Q: What does r2SCAN+U+rVV10 give for NaPuVCl6 [#163]?
A: The volume is 25.5 Å³ per atom.

Task: estimate the r²SCAN result for ErGa3 [#221].
Answer: volume 18.6 Å³ per atom
In experiments on it, the volume is 18.67 Å³/atom (diffraction).

Q: What does r²SCAN give for half-Heusler NiZnSb?
A: The volume is 17.0 Å³ per atom.

Task: estimate the r²SCAN result for CrRh4 [#139].
Answer: volume 13.6 Å³ per atom